LiMgAg3Al (I4/mmm) by r2SCAN -> ΔH_f -0.21 eV per atom
Mo5B3 (I4/mcm), non-spin-polarized by r2SCAN -> ΔH_f -0.37 eV per atom
NO2I (P21/m) by r2SCAN+D4 -> volume 21.1 Å3/atom
NaLa2FeO6 (P21/c) by PBE -> volume 12.9 Å3/atom
Ni8Ga (I4/mmm) by PBE -> ΔH_f -0.11 eV per atom
KF·2H2O (Pmc21) by PBE -> mass density 1.61 g/cm3, energy relative to competing phases 1 meV atom⁻¹, cohesive energy E_c 3.63 eV per atom [experiment: density 1.671 g/cm³ (orthorhombic)]
Rb2AuBr (Fm-3m) by r2SCAN+rVV10 -> net magnetic moment μ 0.00 μ_B/atom
Ba3Mo2O2(PO4)4 (P-1) by r2SCAN+U -> ΔH_f -2.76 eV per atom
CrSbS3 (Pnma) by PBE -> ΔH_f -0.50 eV per atom
Pb2BiSbO6 (R-3) by HSE06 -> calculated direct gap E_g^dir 3.22 eV
Ba5PdPb4 (P-1) by r2SCAN -> calculated electronic band gap 0.00 eV
NaSr2Zn2N3 (I4/mmm) by r2SCAN -> ΔH_f -0.16 eV per atom
iridium diarsenide (Pa-3) by PBE -> calculated electronic band gap 0.00 eV [experiment: IrAs2 (P21/c): optical gap 1.0 eV (298 K, approximate)]
CeAl4 (I4/mmm) by r2SCAN -> ΔH_f -0.34 eV per atom [experiment: CeAl4 (phase not stated): formation enthalpy -42 kcal/mol (298 K)]
MnFeSiO4 (Cmc21) by HSE06 -> calculated direct gap E_g^dir 2.10 eV, mass density 4.56 g/cm3 [experiment: MnFeSiO4 (olivine, Pnma): density 4.249 g/cm³ (298 K, X-ray diffraction)]
matlockite-type strontium fluorochloride (P4/nmm) by PBE -> mass density 3.85 g/cm3, energy relative to competing phases -29 meV atom⁻¹, cohesive energy E_c 4.67 eV per atom
bismuth manganite (C2/c) by HSE06 -> Heyd–Scuseria–Ernzerhof (HSE06) energy gap E_g 1.64 eV [experiment: band gap 0.9 eV (monoclinic distorted perovskite, powder, soft X-ray emission and absorption)]
TaPt (P4/mmm) by PBE -> mass density 19.00 g/cm3, cohesive energy E_c 7.48 eV per atom, N(E_F) 0.57 per eV per atom
K3OI (Pm-3m) by HSE06 -> calculated electronic band gap 2.37 eV
Sr5Cr4O9 (Cmmm) by r2SCAN -> ΔH_f -2.56 eV per atom
Rb2MnClF4 (P4/mmm) by r2SCAN+U -> ΔH_f -2.65 eV per atom
cesium hexafluorosilicate (Fm-3m) by r2SCAN+rVV10 -> net magnetic moment μ 0.00 μ_B/atom
PtZnPb (Pnma) by r2SCAN -> volume 19.3 Å3/atom
DyB2O4Cl (P-1) by r2SCAN+rVV10 (remark: 4f moments left out) -> net magnetic moment μ 0.00 μ_B/atom
Tl2BrCl (R-3m) by DD-RSH-CAM with spin-orbit coupling -> calculated electronic band gap 3.49 eV
MnSi2O5 (C2/c), start: r²SCAN by spin-polarised G₀W₀@r2SCAN -> G0W0 quasiparticle energy of the lowest unoccupied d level measured from E_C (r2SCAN start) 0.00 eV
Ni2GeCl6 (Pnnm) by r2SCAN+U+rVV10 -> mass density 3.55 g/cm3, energy relative to competing phases 95 meV atom⁻¹
Ta3CN (P63mc) by r2SCAN -> mass density 15.18 g/cm3, energy relative to competing phases 115 meV atom⁻¹, cohesive energy E_c 8.10 eV per atom, N(E_F) 0.14 per eV per atom
SrCoGe (Pnma) by r2SCAN -> net magnetic moment μ 0.00 μ_B/atom
W3MoB2 (Fmm2) by r2SCAN -> ΔH_f -0.28 eV per atom
AlCr3O6 (R3) by PBE -> mass density 4.86 g/cm3, energy relative to competing phases 21 meV atom⁻¹, cohesive energy E_c 5.66 eV per atom
ZrMnAl2 (P4/mmm), non-spin-polarized by r2SCAN -> mass density 5.35 g/cm3, cohesive energy E_c 4.17 eV per atom, N(E_F) 1.304 per eV per atom